Simulation summary

Task: estimate the HSE06+D3 result for Ni2SeBr2 (P-3m1).
Answer: maximum local magnetic moment 1.51 μB, saturation magnetisation μ_0M_s 0.00 T and energy of the lowest non-ferromagnetic order relative to the ferromagnetic state -159 meV per magnetic atom

Experiment gives KMnF4 (phase not stated) an ordered moment of 3.06 μB (for Mn, 1.6 K, neutron powder diffraction).
Task: estimate the r2SCAN+U result for KMnF4 (C2/c) (remark: the magnetic order is undecided).
Answer: maximum local magnetic moment 3.26 μB, saturation magnetisation μ_0M_s 0.54 T and energy of the lowest non-ferromagnetic order relative to the ferromagnetic state 0.0 meV per magnetic atom

Measurements on ZnGeN2 (Pna21) find a band gap of 3.42 eV (powder).
Q: What does r²SCAN give for ZnGeN2 (Pmc21)?
A: The computed band-gap energy is 1.76 eV.

Task: estimate the r2SCAN+rVV10 result for HgPt2I6 (C2/m).
Answer: ΔHf -0.17 eV per atom

Task: estimate the r2SCAN+U with independent particles and HSE06's gap, at long wavelengths result for Li2CoSiO4 (I-42m) (gap: HSE06, wavelength: 589, thickness: 500).
Answer: static refractive index in the independent-particle approximation 1.70 and independent-particle birefringence Δn in the long-wavelength limit 0.032

Q: What does r2SCAN+U give for Sr4CoO5 (R-3m)?
A: The maximum local magnetic moment is 2.37 μB, the saturation magnetisation μ_0M_s is 0.00 T and the energy of the lowest non-ferromagnetic order relative to the ferromagnetic state is -6 meV per magnetic atom.

Task: estimate the r2SCAN+U result for Zn3Fe9O16 (P-4m2).
Answer: net spin moment 0.00 Bohr magnetons per atom

Task: estimate the r2SCAN+rVV10 result for CsAuAsSe3 (C2/m).
Answer: ΔHf -0.51 eV per atom

Task: estimate the PBE result for FeCo4Al3 (Im-3m).
Answer: crystal density 6.69 g/cm^3, energy relative to competing phases 21 meV per atom, cohesive energy Ec 4.87 eV per atom and density of states at the Fermi level 0.43 per eV per atom

Task: estimate the r2SCAN+rVV10 fit to orders result for Cr2CCl2 (P-3m1) (transition: Néel).
Answer: mean-field Néel temperature T_N from energy mapping 2690 K, Weiss temperature θ from a fit to spin-configuration energies -616 K, magnon bandwidth W from a fit to the energies of magnetic configurations 606 meV and magnon velocity from energy mapping 115.2 km s⁻¹

Task: estimate the TASK result for CsNa3Th2F12 (P-3).
Answer: computed smallest vertical gap minus fundamental gap at the TASK level 0.00 eV

Q: What does r²SCAN give for RbCd2P3 (Imm2)?
A: The mean atomic volume is 25.0 Å^3/atom.